Calculated properties

1. WRuO4 in P-42_1m: DFT-PBEsol second-order elastic constant C44 106.0 GPa
2. Ge2BiSb3Te8 in P1, Ge-site Sn (site 2 of 2), substituted fraction x = 1/4: rev-vdW-DF2 calculated electronic gap between occupied and empty levels 0.000 eV
3. ordered Cd0.8Hg0.2Te in R3m: MACE-MPA-0 (machine-learned potential) lowest ω_opt(Γ) (< 0 if imaginary) 18.62 cm⁻¹
4. Co6NiPdSi8 in R3: DFT-PBEsol cell volume per atom 11.0 A^3/atom
5. beta-Si3N4 in P63/m, (0001) surface, 7.3 Å film: DFT-PBE EA 3.84 eV; vs experiment: Si3N4 (amorphous): electron affinity = 2 eV
6. ordered Hf0.75Zr0.25N in Pm-3m, N-site C (next to 6 Hf), 12.5% C-doped: DFT-PBEsol D(E) averaged from about 0.4 eV below to about 0.4 eV above EF 0.299 states/eV per atom
7. NbWMo(010) slab in Fmm2, slab thickness = 6.8 Å: DFT-r2SCAN WF 4.75 eV
8. AuAg in Pmmn, (010) surface, 12.1 Å film: rSCAN WF 4.67 eV
9. S phase (MgCuAl2), (001) surface, slab thickness = 7.1 Å: DFT-PBEsol specific surface energy 1.58 J/m2
10. SnSSe in P-3m1, Sn-site Ta, -0.8% biaxial strain in the (0001) plane (indexed on the ordered cell), 12.5% Ta doping: PBE+D3(BJ)-ATM (remark: doubtful) net spin magnetisation per cell 0.435 μB, largest single-site spin moment (m_max) 0.086 μB
11. TaNb2N3 in P-6m2, O substituting for N (next to 6 Nb), 3.7% O: DFT-r2SCAN cell length a 2.946 angstrom, c-axis length 8.649 angstrom, mean dopant-site bond length (CN = 6) 2.251 angstrom, relative change in volume per atom 0.046 %
12. GaAl2PAs2 in P3m1, neutral As monovacancy (next to 4 Al), vs. pure elements, 24 atoms/cell: PBE+D3(BJ) (remark: doubtful: it includes the strain energy of another functional's geometry) energy of formation 3.88 eV
13. ordered Ba0.5Sr0.5Au2O4 in I-4: DFT-PBE alloy formation enthalpy from the I41/a parent compounds BaAu2O4 and SrAu2O4 4.563 meV/atom
14. Ag2CO3 in P21/m, (001) surface, 9.8 Å film: SevenNet-l3i5+D3(BJ) (machine-learned potential) specific surface energy 0.53 J/m2
15. L10 FePt in P4/mmm, (110) surface, 11.4 Å film: DFT-PBE net magnetization 1.65 Bohr magnetons per atom
16. SrAu2As2 in P4/nmm, (100) surface, 6.8 Å film: DFT-PBE WF 4.21 eV
17. In2GaP2As in Imm2, (010) surface, 6.1 Å film: DFT (LDA) valence band maximum below the vacuum level 5.07 eV
18. ordered W0.75Mo0.25S2 in Pmm2, neutral Li interstitial, periodic cell with 24 atoms: r2SCAN+rVV10 calculated largest Eg near the Fermi energy 0.884 eV, calculated electronic gap between occupied and empty levels 0.000 eV; vs experiment: W0.75Mo0.25S2 (alloy, P63/mmc): band gap = 2.27 eV (1 layer, 300 K, scanning tunnelling spectroscopy)
19. ordered Mg0.4Cd0.6Se0.2Te0.8 in Cm: DFT-PBE cell length a 23.79 angstrom, b lattice parameter 4.581 angstrom, c-axis length 6.431 angstrom, theoretical density 4.800 g/cc, average nearest-neighbour interatomic distance 2.758 angstrom, lattice angle β of the conventional cell 105.7 °
20. B2 CuZn(110) slab, slab thickness = 10.5 Å: DFT (LDA) (remark: doubtful: it includes the strain energy of another functional's geometry) specific surface energy 1.56 J/m2
21. CdTaVO6 in Cm: DFT-PBEsol maximum phonon frequency at Γ (simulation cell) 865.5 cm⁻¹
22. InGa2AlP4 in Aem2: DFT-PBE formation energy per atom -0.42 eV/atom
23. RuO2 in P42/mnm, neutral Ru vacancy, 24-atom cell, Ru-rich: vdW-DF-cx (remark: doubtful: it includes the strain energy of another functional's geometry) energy of formation 3.20 eV
24. TiTaNbMo3 in Cmm2: PET-OMat-S (machine-learned potential) incompressibility 198 GPa
25. BiSbSeTe2 in R3m: PBE+D3(BJ) formation energy per atom -0.25 eV/atom
26. ZrSe2, Zr-site Sc in a sheet, substituted fraction x = 1/12: DFT-PBEsol substitution energy 0.58 eV
27. Mg12Zn12S11ClSe12 in P3m1: DFT-PBE (remark: doubtful) largest single-site spin moment (m_max) 0.018 μB
28. HfZrS2Se2, sheet: rSCAN calculated VBM–CBM gap 0.74 eV
29. ZrSn2S5Se in P3m1: HSE06@PBE calculated largest Eg near the Fermi energy 1.423 eV, calculated electronic gap between occupied and empty levels 1.423 eV
30. Si3Ge2Sn in P3m1, Ge-site As (next to 4 Si), at a (0001) biaxial strain of +1% (ordered structure's axes), site fraction 1/8: DFT-PBEsol cell length a 4.066 angstrom, c-axis length 9.757 angstrom, mean dopant-site bond length (CN = 4) 2.482 angstrom, relative change in volume per atom -0.539 %
31. LaYCl6 in P-6: DFT-r2SCAN cell volume per atom 25.3 A^3/atom
32. AlB2-type YB2 in P6/mmm, neutral H interstitial, periodic cell with 24 atoms: DFT-r2SCAN D(E) averaged from about 0.4 eV below to about 0.4 eV above EF 0.260 states/eV per atom